Simulation summary

Experiment gives SiO2 (phase not stated) a band gap of 9.0 eV (indirect). When high quartz (silica) is calculated with HSE06@PBE, the calculated bandgap energy is 7.5 eV.

We ran HSE06@PBE on ordered Ge1.5Si1.5N4 (P-6, hexagonal) (biaxial ε∥ = -2%, (0001) plane) and found that its calculated bandgap energy is 4.9 eV.

When GeZn2O3 (P6_3mc, hexagonal) is calculated with LDA, the electron band mass is 0.28 mₑ.

In experiments on SbTaO4 (Pna21), the band gap is 3.7 eV (powder, diffuse reflectance). We ran PBE0@PBE on SbTaO4 (Pmn21) and found that its calculated smallest valence-to-conduction band gap at the same k-point is 4.015 eV.

When Mg2Mn3O8 (C2/m, monoclinic) is calculated with CHGNet 0.3.0 (machine-learned potential), the V/N is 11 Å³ per atom.

When AuCuSn2 (R-3, rhombohedral) (ε_biax = +2% in the (0001) plane, all other strains zero) is calculated with PBE+D3(BJ), the mean density of states in a window of roughly ±0.4 eV centred on EF is 0.336 states/eV per atom.

When Y2BiP3 (P-6m2) is calculated with PET-MAD-S 1.6 (machine-learned potential), the formation enthalpy is -1.0 eV atom⁻¹.

We ran PBEsol on ordered Hg0.5Zn0.5S (P3m1, trigonal) (-3% uniaxial deformation along [11-20]) and found that its average Poisson strain is 0.958 %.